Simulation summary

Crystal & Symmetry & Method & Remark & Formation energy [eV/atom] & experimental value \\
\hline
2H-SiC & P6_3mc & r2SCAN+D4 & doubtful: it includes the strain energy of another functional's geometry & -0.4 & SiC (phase not stated): formation enthalpy = -65 kJ/mol (298 K) \\
Pb2LaNbO6 & Pmm2 & MACE-MPA-0 (machine-learned potential) & - & -2.3 & - \\
Pt2STe2Se & P3m1 & SevenNet-0 (machine-learned potential) & doubtful: it includes the strain energy of another functional's geometry & -0.3 & - \\
ordered Ga0.5Al0.5Sb & Cm & PET-OMat-S (machine-learned potential) & - & 0.1 & - \\
CsLuS2 & R-3m & r2SCAN & - & -2.1 & - \\
Na4GeO3 & Cc & PBE & doubtful: it includes the strain energy of another functional's geometry & -1.4 & - \\
ScZnInO4 & R3m & PBE & - & -2.2 & - \\
In8Al2P6SbAs3 & Pm & LDA & - & -0.2 & - \\
MgBC & P-6m2 & PET-OMat-S (machine-learned potential) & - & 0.0 & - \\
antifluorite K2PtCl6 & Fm-3m & PBE & doubtful: it includes the strain energy of another functional's geometry & -1.3 & formation enthalpy = -299.6 kcal/mol \\
HfZrTiN3 & Imm2 & rVV10 & doubtful: it includes the strain energy of another functional's geometry & -1.7 & - \\
NaTaO3 & R3c & MACE-MPA-0 (machine-learned potential) & - & -2.8 & NaTaO3 (orthorhombic perovskite, Pnma): formation enthalpy = -1378 kJ/mol (powder, 298 K, oxide melt solution calorimetry with thermochemical cycle) \\
GeBi2S2Te2 & R3m & rev-vdW-DF2 & doubtful: it includes the strain energy of another functional's geometry & -0.2 & - \\
Nb5C2N3 & P-6m2 & r2SCAN & - & -0.9 & - \\
BaSrCuO3 & Imm2 & LDA & doubtful: it includes the strain energy of another functional's geometry & -2.4 & - \\
Pt2GeSi & Cm & PBEsol & doubtful: it includes the strain energy of another functional's geometry & -0.6 & - \\